How well do first-principles methods describe C14H24N2NiO15P4 (C2/c)?

Volume
- calculated, r²SCAN+rVV10: 9.161 Å³/atom
- calculated, rVV10: 9.392 Å³/atom
- expt.: 9.56 Å³/atom (293 K, diffraction)